Simulation summary

Compound & Space group & Case & Functional & Result & experiment \\
\hline
TiWN$_2$ & P4/mmm & - & r²SCAN & enthalpy of formation -0.9 eV atom⁻¹ & - \\
K$_2$UO$_4$ & I4/mmm & - & HSE & enthalpy of formation -2.8 eV atom⁻¹ & formation enthalpy -1920.7 kJ/mol, or -2.8438 eV/atom (298.15 K, solution calorimetry) \\
Ti$_2$V$_2$W$_2$MoZn & P4mm & - & LDA & volume 14 Å3/atom & - \\
InSbSe3 & Pnma & - & r2SCAN+rVV10 & volumetric mass density 5.80 g/cm^3; formation energy with respect to competing phases -10 meV per atom; cohesive energy E$_c$ 3.20 eV atom⁻¹ & InSbSe3 (α, orthorhombic): density 6.16 g/cm³ \\
Y5Sn2Te5 & I4/mmm & - & GGA-PBEsol & volume 28 Å3/atom & - \\
Tc$_3$N$_2$ (10$\bar{1}$7) & R$\bar{3}$m & - & r²SCAN & work function 4.6 eV & - \\
SnP$_2$Se$_3$S$_3$ & R3 & - & HSE & calculated band-gap energy 1.5 eV & - \\
Co$_7$Si$_6$O$_{12}$Cl$_{14}$ & P$\bar{3}$ & - & r2SCAN+U+rVV10 & volumetric mass density 3.02 g/cm^3 & - \\
In$_6$SnS$_8$ & Fm$\bar{3}$m & - & r2SCAN+rVV10 & width of the transparency window above the lowest plasmon 0.51 eV; width of the photon-energy interval showing hyperbolic behaviour 0.00 eV; metric chroma (C*) 38; lightness L* 40; a* (CIE 1976 L*a*b*) 27; CIELAB b* -27 & - \\
Lu2Si2O7 & C2/m & temperature: 300 & Boltzmann equation in PET-MAD, on a structure that the potential relaxed and DFT didn't & mean phonon thermal conductivity κ$_{ph}$ at 300 K from the Peierls-Boltzmann equation with a learned interatomic potential 7.45 W m⁻¹ K⁻¹; BTE-calculated κ$_{latt}$ in the direction of easiest heat flow at 300 K (ML interatomic potential) 9.19 W m⁻¹ K⁻¹; smallest eigenvalue of κ$_{lat}$ (ML potential, phonon BTE, T = 300 K) 5.86 W m⁻¹ K⁻¹; anisotropy factor κ$_{lat}$(max)/κ$_{lat}$(min) at T = 300 K from the BTE with MLIP force constants 1.57; directionally averaged lattice thermal conductivity κ$_L$ of the isotopically pure crystal at 300 K from the phonon BTE with an ML potential 7.45 W m⁻¹ K⁻¹; average phonon broadening relative to mode frequency at 300 K from the BTE with a machine-learning force field 1.92 % & thermal conductivity 8.7 W/(m K) (polycrystal, 295 K, steady-state thermoreflectance) \\
GaF$_3$ & R$\bar{3}$c & temperature: 300 & r²SCAN & lattice thermal conductivity κ$_L$ in the c direction at 300 K from the phonon BTE with the r2SCAN functional 14.95 W m⁻¹ K⁻¹; increase in κ$_L$ from natural abundance to isotopically pure at 300 K in r2SCAN 0.3 % & - \\
BaPo & P6$_3$/mmc & - & r2SCAN+rVV10 & enthalpy of formation -1.8 eV atom⁻¹ & - \\